Crystal & Symmetry & Theory & Volume [Å³ per atom] & measured \\
\hline
ScZr2Ga2 & P4/mbm & PBEsol & 19.4 & - \\
lead chloride & P4/nmm & r2SCAN & 26.5 & PbCl2 (Pnma): volume = 25.91 Å³/atom (diffraction) \\
praseodymium bromide & P6$_3$/m & r²SCAN+rVV10 & 30.3 & volume = 29.59 Å³/atom (diffraction) \\
TlSnTeBr & Pmm2 & r2SCAN & 36.3 & - \\